Simulation summary

Calculations on C49 HfGe2 (-1.5% (010) biaxial strain) with vdW-DF3-opt1 yield a volume per atom of 17 Å^3/atom. Experiment gives unstrained HfGe2 (Cmcm) a volume of 18.03 Å³/atom (diffraction).

With HSE06 hybrid DFT, we obtain for ZnHgSnGeP4 (I-4, no. 82) a volume per atom of 23 Å^3/atom.